DFT results

| compound | space group | measured | method | volume [Å³ per atom] |
|---|---|---|---|---|
| Nb5Sn4 | I4/m | - | DFT (LDA) | 19.8 |
| CoZnB | Cmcm | - | DFT-r2SCAN | 9.8 |
| calcite-type ScBO₃ | - | volume = 9.93 Å³/atom (diffraction) | DFT-r2SCAN | 10.0 |
| W₁₇InAs₂ | I4mm | - | DFT-r2SCAN | 16.9 |